Computed values

* Ba2HfO4 (Pbam): r2SCAN+rVV10 formation energy per atom -3.3 eV atom⁻¹
* rhombohedral RbNCO (R3m): r2SCAN meta-GGA lowest zone-center optical phonon frequency (negative if imaginary) 110.5 1/cm
* cubic TaKO3: SevenNet-0 (machine-learned potential) cell volume per atom 13 A^3/atom [lab value: volume 12.69 Å³/atom (298 K, diffraction)]
* half-Heusler BiMgCu, at 3 GPa: HSE06 hybrid DFT (remark: without LO-TO splitting) highest phonon wavenumber at q = 0 (without LO–TO splitting) 202 1/cm
* monoclinic NbGdO4 (P2/c): r2SCANh maximum local spin moment 6.948 μB
* orthorhombic NiYB2 (Amm2): PBEsol+DMFT computed band gap Eg 0.0 eV
* monoclinic Ga2PtRh3 (P2/m), +2% biaxial strain in the (001) plane: r2SCAN meta-GGA (remark: without LO-TO splitting) highest phonon wavenumber at q = 0 (without LO–TO splitting) 243 1/cm
* cubic AlSrF6 (Fm-3m), on the lattice of CaAlF6: WC computed band gap Eg 0.0 eV